DFT results

LAK gives cubic VNiSi (No. 216) a volume of 14 Å3/atom. rev-vdW-DF2 gives InAl5Sb6 (P3m1) a volume of 31 Å3/atom. DFT-r2SCAN gives trigonal HgZn₂SeTe₂ (No. 156) (under biaxial strain of +3% in the (101̄0) plane) a volume of 30 Å3/atom. DFT-PBE predicts that orthorhombic Sr₃Co₄Sb₄ (No. 42) has a volume of 22 Å3/atom. MACE-MPA-0+D3(BJ) (machine-learned potential) gives monoclinic AsSb₃SeTe₅ (No. 8) a volume of 29 Å3/atom. DFT-PBE gives trigonal Hf₂W₂AlC₃ (No. 164) (under biaxial strain of +3% in the (0001) plane) a volume of 14 Å3/atom. PBEsol+D3(BJ) gives tetragonal AgCuAl (No. 107) (pressure: 16 GPa) a volume of 12 Å3/atom. PET-OMAD-S (machine-learned potential) gives CsCl-type NiTi a volume of 13 Å3/atom. In the lab, NiTi (P21/m) shows a volume of 13.64 Å³/atom (diffraction). PW91 predicts that rocksalt yttrium monosulfide has a volume of 21 Å3/atom. Experimentally, it has a volume of 20.65 Å³/atom (diffraction). DFT-PBEsol predicts that monoclinic Ga₂AlSb₃ (No. 6) (+2% [001] uniaxial strain) has a volume of 29 Å3/atom. GFN1-xTB (tight binding) predicts that Ge (Cmcm) has a volume of 26 Å3/atom. In experiments on Ge (Fd-3m), the volume is 22.63 Å³/atom (298 K, diffraction). PET-OMat-S (machine-learned potential) predicts that SC16 gallium arsenide (pressure: 4 GPa) has a volume of 21 Å3/atom. When GaAs (F-43m) at ambient pressure is measured, the volume is 22.59 Å³/atom (diffraction).